DFT-PBE gives monoclinic ordered Ta₀.₅Nb₀.₅C (C2/m) (at the lattice parameters of TaNbN₂) a computed energy band gap of 0.00 eV.
DFT-r2SCAN predicts that tetrataenite (FeNi) ([110] axis strained uniaxially by -3%) has a density of states N(E) averaged over approximately E_F ± 0.2 eV of 0.584 states/eV per atom, an average electron speed at the Fermi level of 5.359 10⁵ m/s, a spin polarisation of the electronic states near the Fermi level of -54.18 %, a maximum local spin moment of 2.938 μB, a strain energy per atom of 2.408 meV atom⁻¹ and a uniaxial stress (tension positive) of -2.683 GPa. In experiments on unstrained Fe0.5Ni0.5 (alloy, Fm-3m), the ordered moment is 2.6 μB (for Fe, neutron diffraction and magnetometry).
PET-MAD-S 1.6 (machine-learned potential) gives rock-salt RbH ((001) plane strained biaxially by -0.75%) a volume per atom of 26.3 Å³ per atom. Experiment gives unstrained RbH (Fm-3m) a volume of 27.35 Å³/atom (298 K, diffraction).
HSE06@PBE gives sphalerite (ZnS) ((001) plane strained biaxially by +1%) a computed lowest direct bandgap of 3.306 eV. When ZnS (sphalerite, F-43m) is measured, the band gap is 3.8 eV (p-type).
DFT-PBEsol gives trigonal InAl₂P₃ (P3m1) a computed lowest direct bandgap of 1.845 eV.
DFT-r2SCAN gives a two-dimensional (2D) nanosheet of ordered In₀.₇₅Ga₀.₂₅Se₀.₇₅S₀.₂₅ (under an in-plane biaxial strain of +0.75%) (remark: doubtful) an orientationally averaged effective hole mass (harmonic average) of 3.057 mₑ.
PBE+U gives orthorhombic CaMnGe₂O₇ (Ama2) a volume per atom of 13.9 Å³ per atom.
SevenNet-l3i5 (machine-learned potential) gives monoclinic ordered Hf₀.₂₅Zr₀.₂₅Ti₀.₅O₂ (Pm) ((001) plane strained biaxially by -0.8%) a strain energy per atom of 0.698 meV atom⁻¹ and a mean in-plane normal stress in the tension-positive convention of -0.725 GPa.
GW (G0W0 from PBEsol) gives tetragonal NiSi₃P₄ (I4̄2m) a computed energy band gap of 0.49 eV.
DFT-PBE gives AgNaCl2 (R-3m) a computed energy band gap of 2.56 eV.
DFT-PBEsol gives Te (C2/m) a density of states N(E) averaged over approximately E_F ± 0.4 eV of 0.550 states/eV per atom and a relative total energy (P3221 phase taken as zero) of 21.53 meV atom⁻¹.
vdW-DF-C09 predicts that B2 LiAg ([110] axis strained uniaxially by -2%) (remark: without LO-TO splitting) has an ω_max(Γ) of 372 cm^-1.